MoSi4C5 (P3m1), As substituting for C (site 3 of 5), 1 in 20 | r²SCAN | density of states within about 0.4 eV of the Fermi energy: 0.161 states/eV per atom
CuAl2-type chromium diantimonide(101) (I4/mcm), 8.5 Å thin film | r²SCAN | density of states within about 0.4 eV of the Fermi energy: 0.577 states/eV per atom | spin polarization ratio near the Fermi energy: 10.95 % | largest local spin magnetic moment μ_spin: 3.442 Bohr magnetons
WMo2ReS8 (Pmm2), In substituting for Mo (site 1 of 2), 1 in 4 | DFT-LDA (remark: doubtful) | density of states within about 0.4 eV of the Fermi energy: 0.193 states/eV per atom
Hf2Ti3CN4 (R3m), S substituting for N (site 1 of 4), 25% S | rSCAN | density of states within about 0.4 eV of the Fermi energy: 0.373 states/eV per atom
A15 Mo3Al, Hg_{Al} defect, 1 out of 8 | GGA-PBE | density of states within about 0.4 eV of the Fermi energy: 0.446 states/eV per atom
face-centered cubic iridium | GGA-PBEsol | density of states within about 0.4 eV of the Fermi energy: 0.942 states/eV per atom | isotropically averaged Drude plasma energy: 10.69 eV | ρ × λ (directional average): 3.680 10⁻¹⁶ Ω m² [measured: Ir (Fm-3m): product of resistivity and mean free path 3.8 10⁻¹⁶ Ω m² (film, 295 K, by Fuchs' model, Fuchs-Sondheimer fit of resistivity against thickness)]
Ni3 Pt1 Si4 (Pmc21) | r²SCAN+rVV10 | density of states within about 0.4 eV of the Fermi energy: 0.247 states/eV per atom
ordered Hf0.5Ti0.5TaSi4 (Pm), neutral Ta_{Si} defect (site 3 of 8), 24-atom host supercell | GGA-PBEsol | density of states within about 0.4 eV of the Fermi energy: 0.434 states/eV per atom
Ag1 Ge1 Hf1 (I4/mmm), neutral Ag_{Ge} defect, 30-atom host supercell | GGA-PBEsol | density of states within about 0.4 eV of the Fermi energy: 0.363 states/eV per atom
Ge1 Pt2 (I4/mmm) | GGA-PBE | density of states within about 0.4 eV of the Fermi energy: 0.269 states/eV per atom
Eu1 Se4 V1 (I41/amd) | GGA-PBEsol (remark: doubtful) | density of states within about 0.4 eV of the Fermi energy: 0.837 states/eV per atom | spin polarization ratio near the Fermi energy: 81.54 %
ZrTiC2 (R-3m) | GGA-PBE | density of states within about 0.4 eV of the Fermi energy: 0.168 states/eV per atom
Fe7 Ru1 (P-6m2), Mo_{Fe} defect (site 3 of 3), 1 out of 21 | TPSS (remark: doubtful) | density of states within about 0.4 eV of the Fermi energy: 1.236 states/eV per atom
As2 Ba1 O1 Ti2 (P4/mmm) | GGA-PBE | density of states within about 0.4 eV of the Fermi energy: 0.606 states/eV per atom
Pt1 S1 Se1 (P-3m1), Br_{S} defect, 1 out of 8 | r²SCAN+rVV10 (remark: doubtful: it relaxed to a cell whose proportions differ from the given one's by over 8%) | density of states within about 0.4 eV of the Fermi energy: 0.197 states/eV per atom
Al3 Co1 Ni1 Rh1 (Immm), neutral Co_{Rh} defect, 24-atom host supercell | GGA-PBEsol | density of states within about 0.4 eV of the Fermi energy: 0.537 states/eV per atom | spin polarization ratio near the Fermi energy: 3.36 % | M_tot per cell: 1.987 Bohr magnetons | largest local spin magnetic moment μ_spin: 0.413 Bohr magnetons
6R-calcium disilicide (R-3m), Cd_{Ca} defect, 1 out of 8 | SCAN | density of states within about 0.4 eV of the Fermi energy: 0.172 states/eV per atom
Cr1 Hf1 O6 Sr2 (Fm-3m), Sb_{Cr} defect, 1 out of 4 | r²SCAN | density of states within about 0.4 eV of the Fermi energy: 0.233 states/eV per atom | spin polarization ratio near the Fermi energy: 99.95 % | M_tot per cell: 6.999 Bohr magnetons | largest local spin magnetic moment μ_spin: 2.310 Bohr magnetons
hexagonal pentatitanium trisilicide, neutral Si_{Ti} defect (8-fold site), 32-atom host supercell | r²SCAN | density of states within about 0.4 eV of the Fermi energy: 0.641 states/eV per atom
C1 Ge2 Si3 (P3m1), neutral V_{Si} defect (next to 4 Ge), 24-atom host supercell | r²SCAN | density of states within about 0.4 eV of the Fermi energy: 0.211 states/eV per atom
L11 PtCu (R-3m), Ag_{Pt} defect, 25% Ag doping | r²SCAN | density of states within about 0.4 eV of the Fermi energy: 0.425 states/eV per atom
Ru2 Si2 Y1 (I4/mmm) | r²SCAN+SOC | density of states within about 0.4 eV of the Fermi energy: 0.441 states/eV per atom
pyrite-type gold diantimonide, As_{Sb} defect, 1 out of 16 | PBEsol+D3(BJ) | density of states within about 0.4 eV of the Fermi energy: 0.402 states/eV per atom
NiO (Fm-3m) | vdW-DF2 (remark: doubtful) | density of states within about 0.4 eV of the Fermi energy: 0.975 states/eV per atom
C1 Ge3 Si2 Sn2 (Fmm2) | GGA-PBE | density of states within about 0.4 eV of the Fermi energy: 0.097 states/eV per atom | ΔE_mix vs. P-4m2 SnSiGe2 and P-4m2 SnSiC2: 112.7 meV per atom
Al7 Cu1 La2 (P4mm), Ba_{La} defect (next to 16 Al), 25% Ba doping | GGA-PBEsol | density of states within about 0.4 eV of the Fermi energy: 0.323 states/eV per atom
In1 K1 Sn1 (F-43m), Hg_{In} defect, 1 out of 8 | GGA-PBEsol (remark: doubtful) | density of states within about 0.4 eV of the Fermi energy: 0.226 states/eV per atom
Al1 As1 In2 Sb2 (P3m1) | GGA-PBEsol (remark: doubtful) | density of states within about 0.4 eV of the Fermi energy: 0.065 states/eV per atom
Nb3Ir (Pm-3n), neutral Ir-on-Nb antisite, 32-atom cell | r²SCAN | density of states within about 0.4 eV of the Fermi energy: 0.710 states/eV per atom
bcc elemental chromium, Ti_{Cr} defect, 3.12% Ti doping | GGA-PBEsol | density of states within about 0.4 eV of the Fermi energy: 0.683 states/eV per atom
InGa2AlPN3 (Pm) | r²SCAN | density of states within about 0.4 eV of the Fermi energy: 0.053 states/eV per atom
face-centered cubic gold, Pd_{Au} defect, 1 out of 27 | GGA-PBEsol (remark: doubtful) | density of states within about 0.4 eV of the Fermi energy: 0.250 states/eV per atom